DFT results

Ge3Si3N8 [Pm, monoclinic], (001) in-plane biaxial strain of +0.75% by MACE-MPA-0+D3(BJ) (machine-learned potential) -> energy relative to the unstrained cell 1.555 meV/atom, mean in-plane stress, positive in tension 2.882 GPa
ilmenite ZnSnO3 by GGA-PBEsol -> energy of formation -1.61 eV/atom
Ga2S3 [R-3c], +3.6% biaxial strain in the (0001) plane by GGA-PBEsol -> volume 19.0 Å³/atom; vs measured: unstrained Ga2S3 (Cc): volume 21.34 Å³/atom (294 K, diffraction)
Sr2N [R-3m, rhombohedral], +1.6% uniaxial deformation along [0001] by GGA-PBEsol -> lowest optical phonon at the zone centre (negative if imaginary) 100.2 cm⁻¹
Nb6CN5 [P2/m, monoclinic] by GGA-PBEsol -> density of states within about 0.4 eV of the Fermi level 0.430 states/eV per atom
WS2, two-dimensional crystal by r²SCAN -> ionization energy 5.92 eV
BeZnS2 [R3m, rhombohedral], (0001) in-plane biaxial strain of +3%, no out-of-plane cell relaxation by GGA-PBEsol -> hole mass (harmonic mean over directions) 0.483 m_e, energy relative to the unstrained cell 17.81 meV/atom, mean in-plane stress, positive in tension 5.363 GPa
NaLiSe [F-43m], -1.5% biaxial strain in the (001) plane by GGA-PBE -> static permittivity 8.3
LuGaO3 [P3m1], -1.2% biaxial strain in the (0001) plane by GGA-PBEsol -> energy relative to the unstrained cell 3.185 meV/atom, mean in-plane stress, positive in tension -3.620 GPa
Ni6SbS2 [I4mm] by GGA-PBEsol -> density 7.703 g/cm³, mean distance to the nearest neighbour 2.267 Å, lattice constant a 3.608 Å, lattice constant c 17.82 Å, mean distance from the S site to its first shell of neighbours 2.321 Å
NbTi3Si8 [Pmm2, orthorhombic], -2% uniaxial deformation along [100] by GGA-PBE -> calculated band gap 0.00 eV
HfZrO3Se [Pmm2, orthorhombic] by GGA-PBEsol -> bulk modulus 68 GPa
In2AlN3 [I-4m2, tetragonal], lattice parameters set to Ga2AlN3 values by vdW-DF-cx -> calculated band gap 1.35 eV
Ga3N2P [P3m1, trigonal] by MACE-MPA-0 (machine-learned potential) -> energy of formation -0.27 eV/atom
CaFe2As2 [I4/mmm, tetragonal], lattice parameters set to CaPd2As2 values by GGA-PBEsol (remark: doubtful) -> net moment 0.55 μB/atom
Li2MnV3O8 [R3m], -1% uniaxial strain along [0001] by GGA-PBE -> mean transverse strain 0.228 %
rock salt ZrN [Fm-3m, cubic], ε = -2.4% along [110], all other strain components zero by LDA -> calculated band gap 0.00 eV; vs measured: unstrained ZrN (NaCl type, Fm-3m): band gap 0 eV (a metal, no gap)
CoGeTe2 [C2/m] by RPBE -> density of states within about 0.2 eV of the Fermi level 0.895 states/eV per atom, mean Fermi velocity 4.446 10⁵ m/s
Cd3Zn3STe5 [Cm] by PET-OMAD-S (machine-learned potential) -> shear modulus (Hill average) 17.84 GPa, Young's modulus (Hill average) 47.44 GPa
HfTi3O8 [Cmmm, orthorhombic] by GLLB-SC -> hole mass (harmonic mean over directions) 2.348 m_e
LiCl [I4/mmm, tetragonal] by rev-vdW-DF2 -> calculated band gap 5.45 eV; vs measured: LiCl (Fm-3m): band gap 9.33 eV
Sn2Ge2SeTe3 [Pm, monoclinic] by PBE0@PBE -> calculated smallest direct gap 1.503 eV
In2Ga2SSe3, two-dimensional crystal, ε_biax = +1.2% in plane by GGA-PBEsol (remark: doubtful) -> electron affinity 4.48 eV
AgInAu2Sn [P3m1], +2.4% biaxial strain in the (10-10) plane by PET-OMat-S (machine-learned potential) -> energy relative to the unstrained cell 0.354 meV/atom, mean in-plane stress, positive in tension 0.160 GPa